As2CuO4 (P42/mbc) by revPBE+D3 => theoretical direct band gap 1.07 eV
B6Sr (Pm-3m) by optB88-vdW => length of lattice vector a 4.189 Å [lab value: a = 4.198 Å (cubic)]
NNb (Fm-3m) by SCAN => length of lattice vector a 4.404 Å [lab value: a = 4.38 Å (B1 (rock-salt))]
Heusler Co2SiTi by r2SCAN+D4 => length of lattice vector a 5.699 Å [lab value: a = 5.729 Å (powder X-ray diffraction)]
monoclinic GaTe (C2/m) by rVV10 => cell volume per atom 31.6 Å³/atom [lab value: volume = 29.94 Å³/atom (diffraction)]
O49W18 (P2/m) by vdW-DF-cx => length of lattice vector a 14.074 Å, b lattice parameter 3.796 Å, lattice constant c 17.741 Å, beta 110.58 deg [lab value: a = 18.334, b = 3.786, c = 14.044 Å (diffraction structure determination, on the paper's own axes)]
kagome metal Bi5CsTi3 by RPBE => polycrystalline shear modulus G 9.77 GPa, polycrystalline Young's modulus E 25.0 GPa, isotropic Poisson ratio ν 0.282, elastic tensor component C11 64.1 GPa, elastic tensor component C12 26.2 GPa, elastic tensor component C13 7.0 GPa
α-C2Th by revPBE => length of lattice vector a 6.752 Å, b lattice parameter 4.272 Å, lattice constant c 6.771 Å, beta 103.40 deg [lab value: a = 6.691, b = 4.231, c = 6.744 Å (monoclinic C2/c, powder, on the paper's own axes)]